At the r2SCAN+D3(BJ) level, rock-salt AgCl in Fm-3m (remark: without LO-TO splitting) shows a highest optical phonon frequency at Γ of 129 1/cm. Experimentally, it has a highest zone-centre phonon of 119 cm⁻¹ (25 K, far-infrared reflection).

According to GGA-PBEsol, AuAg2Sn in P-6m2 (remark: without LO-TO splitting) has a highest optical phonon frequency at Γ of 156 1/cm.